Simulation summary

r²SCAN with independent particles and HSE06's gap run on cubic Fr2GeH6 [Fm-3m, cubic], gap: HSE06, wavelength: 589, thickness: 500 finished: high-frequency dielectric constant ε_∞ in the independent-particle approximation = 3.34
HSE06 run on NaErCl4 [P2/c] (remark: 4f levels left out) finished: calculated smallest direct gap = 6.43 eV
r²SCANh run on orthorhombic TaMg2Li3O6 [Fddd, orthorhombic] finished: formation enthalpy = -2.80 eV per atom
r2SCAN run on hexagonal FeAs [P63/mmc, hexagonal] finished: calculated VBM–CBM gap = 0.00 eV; vs measured: FeAs (Pnma): band gap = 0 eV (metallic, no gap)
r²SCAN+rVV10 run on Li3ScBi2 [Pn-3m] finished: calculated density = 5.36 g cm⁻³, E_compound − E_competing phases = 61 meV/atom, cohesive energy E_c = 3.00 eV per atom
HSE06+D3 run on antifluorite Ca2Si finished: average volume per atom = 29.1 Å³ per atom
r²SCAN+U+rVV10 run on cubic MnNiRb2Br6 [Fm-3m, cubic] finished: average volume per atom = 28.4 Å³ per atom
r²SCAN+rVV10 run on rhombohedral CuLuS2 [R-3m, rhombohedral] finished: average volume per atom = 18.0 Å³ per atom; vs measured: CuLuS2 (Pnma): volume = 20.06 Å³/atom (diffraction)
HSE06 run on monoclinic InNaF4 [P21/c, monoclinic] finished: average volume per atom = 14.8 Å³ per atom
r2SCAN run on Hf2Ta2O9 [P-1] finished: formation enthalpy = -3.40 eV per atom
r²SCAN+rVV10 run on rhombohedral AlZn2NaSe4 [R-3m, rhombohedral] finished: average volume per atom = 21.6 Å³ per atom
r2SCAN run on orthorhombic Co2ZrLuSi6 [Cmcm, orthorhombic], no spin finished: calculated density = 6.04 g cm⁻³, cohesive energy E_c = 5.35 eV per atom, N(E_F) = 0.347 per eV per atom
r²SCAN+rVV10 run on Ba2AsI2 [C2/m] finished: formation enthalpy = -1.76 eV per atom
r²SCAN+U run on NiAuF4 [P2/m] finished: largest atomic magnetic moment = 1.73 μB, J_s = 0.00 T, E(lowest non-FM order) − E(FM) = -1 meV per magnetic atom
HSE06 run on Lu2MgS4 [Fd-3m] finished: calculated VBM–CBM gap = 2.89 eV
PBE+D3 run on triclinic P2NH3I4 [P1, triclinic] finished: calculated VBM–CBM gap = 0.78 eV
r2SCAN run on tetragonal InCoHf6 [P4/mmm, tetragonal] finished: largest atomic magnetic moment = 1.42 μB, J_s = 0.08 T, absolute DOS spin polarization at E_F = 8 %, E(lowest non-FM order) − E(FM) = 0.0 meV per magnetic atom
r2SCAN run on A-type Ce2O3 finished: calculated density = 6.92 g cm⁻³, E_compound − E_competing phases = 25 meV/atom, cohesive energy E_c = 6.92 eV per atom; vs measured: density = 6.86 g/cm³ (hexagonal, 298 K)
r2SCAN run on rhombohedral PdLiF3 [R3c, rhombohedral] finished: formation enthalpy = -2.08 eV per atom
r2SCAN run on orthorhombic BeCO3 [C2221, orthorhombic] finished: calculated VBM–CBM gap = 5.72 eV
PBE run on orthorhombic MgBaSiSe4 [Ama2, orthorhombic] finished: calculated density = 4.01 g cm⁻³, E_compound − E_competing phases = -10 meV/atom, cohesive energy E_c = 3.84 eV per atom
r2SCAN run on cubic Pt4TiK3 [I-43m, cubic] finished: average volume per atom = 25.9 Å³ per atom
PBE run on triclinic PdRbCs6Te2 [P1, triclinic] finished: calculated density = 3.38 g cm⁻³, E_compound − E_competing phases = 46 meV/atom, cohesive energy E_c = 1.94 eV per atom
r2SCAN run on rhombohedral NbCd2LuO6 [R3, rhombohedral] finished: r2SCAN electronic dielectric constant = 4.63